DFT results

## Mg2AgGaSe4 (I-42m)
r2SCAN results
V/N: 25.6 Å3/atom

## β-barium hexafluorozirconate, (001)-plane biaxial strain: +3%
LDA results
remark: doubtful: it relaxed to a cell whose proportions differ from the given one's by over 8%
V/N: 14.2 Å3/atom
experiment: unstrained BaZrF6 (Cmme): volume = 15.02 Å³/atom (293 K, diffraction)

## FeGe2 (I4/mcm), at 6 GPa
HSE06 results
remark: doubtful
V/N: 14.2 Å3/atom

## Co$_{4}$Ca$_{4}$BCSi$_{2}$ (C2/m)
HISS results
V/N: 17.0 Å3/atom

## aluminum monoxycarbide (R$\bar{3}$m)
HSE06 results
V/N: 9.9 Å3/atom

## Fe$_{2}$LaGe$_{2}$ (I4/mmm)
PBEsol results
V/N: 16.7 Å3/atom

## boron antimonide (F$\bar{4}$3m)
PET-MAD-S 1.6 (machine-learned potential) results
V/N: 18.1 Å3/atom

## NaYSSe (Cmmm)
HSE06 results
V/N: 23.9 Å3/atom

## GaZn$_{2}$Pd$_{4}$Mg (P4/mmm)
HSE06 results
V/N: 14.6 Å3/atom

## Sr2Ca2Pb2P2BiSb (Cm)
optB88-vdW results
V/N: 33.6 Å3/atom

## MgSc2HfO6 (R3)
mBEEF results
V/N: 11.6 Å3/atom

## PdTi$_{2}$N (R$\bar{3}$m)
r2SCAN results
V/N: 12.7 Å3/atom

## Mo$_{2}$W$_{2}$S$_{7}$Se (P3m1), (0001)-plane biaxial strain: +1.5%
r2SCAN+D3(BJ) results
V/N: 18.7 Å3/atom

## sodium oxide (P4$_{2}$/mnm)
r2SCAN results
V/N: 16.3 Å3/atom
experiment: Na2O (Fm-3m): volume = 14.25 Å³/atom (diffraction)

## spinel hafnium(IV) nitride
r2SCAN results
V/N: 13.1 Å3/atom
experiment: Hf3N4 (I-43d): volume = 10.75 Å³/atom (diffraction)

## Ti4N3 (Cmmm)
MACE-MPA-0 (machine-learned potential) results
V/N: 10.9 Å3/atom

## Ni$_{2}$RhTa (I4/mmm)
r2SCAN results
V/N: 12.9 Å3/atom

## Zn$_{4}$Mg$_{2}$S$_{5}$Te (P3)
HSE06 results
V/N: 22.2 Å3/atom

## BiSeO (I4/mmm)
r2SCAN results
V/N: 20.7 Å3/atom

## Ir$_{4}$Sb$_{4}$Se$_{3}$S (R3)
PET-OMAD-S (machine-learned potential) results
V/N: 19.3 Å3/atom

## chromium monogermanide (P2$_{1}$3)
MACE-MPA-0 (machine-learned potential) results
V/N: 13.8 Å3/atom

## W2NiSi (P4/mmm)
HISS results
V/N: 13.5 Å3/atom

## FeZr$_{2}$ (Cmcm)
PBEsol results
V/N: 17.5 Å3/atom
experiment: FeZr2 (I4/mcm): volume = 19.01 Å³/atom (diffraction)

## RaLi$_{4}$Sb$_{2}$ (R$\bar{3}$m)
PET-MAD-S 1.6 (machine-learned potential) results
V/N: 25.9 Å3/atom

## TaVO$_{4}$ (I4$_{1}$md)
HSE06 results
V/N: 11.0 Å3/atom

## Ni2AgZn (P4/mmm), at 6 GPa
HSE06 results
V/N: 12.4 Å3/atom

## SnSi$_{4}$Ge$_{2}$C (Pm), (001)-plane biaxial strain: +2%
PET-OMAD-S (machine-learned potential) results
V/N: 19.8 Å3/atom

## K2Mg2AsBi (P4mm)
MN15 results
V/N: 30.6 Å3/atom

## Sc$_{4}$GeSe$_{2}$Te (P2/m)
LDA results
V/N: 20.5 Å3/atom

## ZnYCa (I4mm)
rMS-RPBEl results
V/N: 29.4 Å3/atom

## BiLi$_{2}$Rb (Fm$\bar{3}$m)
r2SCAN results
V/N: 26.8 Å3/atom

## In$_{2}$Y$_{2}$Se$_{5}$S (Cm)
r2SCAN+D3(BJ) results
V/N: 28.1 Å3/atom